Computed values

Compound & Symmetry & Case & Functional & Remark & Result & lab value \\
\hline
Ag1 O2 Y1 & P63/mmc & - & PET-OMAD-S (machine-learned potential) & - & V/N 16 Å^3/atom & - \\
Zr6CB5 & C2/m & - & DFT (PBEsol) & - & ΔH_f -0.5 eV per atom & - \\
Hf1 O9 Sr3 Ti2 & P4/mmm & ε_biax = +1% in the (100) plane, all other strains zero & DFT (PBEsol) & - & orientationally averaged effective hole mass (harmonic average) 1.766 m0; E(ε) − E(0) 3.096 meV/atom; average in-plane normal stress (+ tensile, − compressive) 4.229 GPa & - \\
4H-SiC & P63mc & initial structure: P63mc, variant 1 & DFT (PBEsol) & - & calculated direct band gap 3.239 eV & SiC (cubic, F-43m): smallest direct gap 6.0 eV (300 K) \\
Cd1 O8 W2 Zn1 & P2 & uniaxially strained by +2.4% along [100] & DFT (PBE) & - & V/N 12 Å^3/atom & - \\
Bi1 Nb1 O6 Sn2 & - & 2D sheet, under an in-plane biaxial strain of +3.2% & hybrid DFT (HSE06) & - & calculated direct band gap 3.776 eV & - \\
Li2ZnCdP2 & P-4m2 & - & CHGNet 0.3.0 (machine-learned potential) & - & wavenumber of the lowest-lying optical phonon at the Brillouin zone centre (negative if imaginary) 56.52 1/cm & - \\
O3-NaScO2 & - & (0001) biaxial strain, ε = +4.5% & hybrid DFT (HSE06) & - & calculated direct band gap 6.200 eV & - \\
MoO3-II & - & uniaxially strained by -0.8% along [010] & r²SCAN+rVV10 & without LO-TO splitting & highest Γ-point phonon frequency 1049 1/cm & unstrained MoO3 (Pnma): highest zone-centre phonon 1004 cm⁻¹ (298 K, b_u Mo-O1 stretch, infrared spectroscopy) \\
wurtzite SiGe & P63mc & (11-20) biaxial strain, ε = -1.2% & PET-OMAD-S (machine-learned potential) & - & wavenumber of the lowest-lying optical phonon at the Brillouin zone centre (negative if imaginary) 62.96 1/cm & - \\
Al2 As1 P1 & R3m & - & HSE06@PBE & - & calculated VBM–CBM gap 2.1 eV & - \\
Ba1 Ca1 O6 Zr2 & Cmmm & - & r²SCAN+rVV10 & - & orientationally averaged effective hole mass (harmonic average) 1.246 m0 & - \\
C1 Pb3 Si2 & I-4m2 & - & DFT-LDA & without LO-TO splitting & highest Γ-point phonon frequency 427 1/cm & - \\
Co1 Hf1 Ni1 Si2 & I-4m2 & [001]–[110] shear strain: +2.4% & DFT (PBE) & - & density of states N(E) averaged over approximately E_F ± 0.2 eV 0.537 states/eV per atom; degree of spin polarisation around E_F 9.30 %; highest spin magnetic moment among all atomic sites 0.523 μ_B & - \\
Cd5 S1 Se5 Zn1 & Pm & uniaxially strained by +1.2% along [010] & RPBE & - & calculated direct band gap 0.711 eV & - \\
bcc Nb & - & - & DFT (PBE) & - & density of states N(E) averaged over approximately E_F ± 0.2 eV 1.533 states/eV per atom; mean Fermi velocity ⟨v_F⟩ 5.537 10⁵ m/s; Hill shear modulus 27.62 GPa; Hill Young's modulus E_H 78.60 GPa; single-crystal elastic constant C11 242.4 GPa; single-crystal elastic constant C12 133.9 GPa & shear modulus 37.1 GPa (polycrystal, ultrasonic interferometry), Young's modulus 100 GPa (bcc, 293 K), C11 246.5 GPa (bcc, single crystal, 300 K), C12 132 GPa (single crystal, 298 K) \\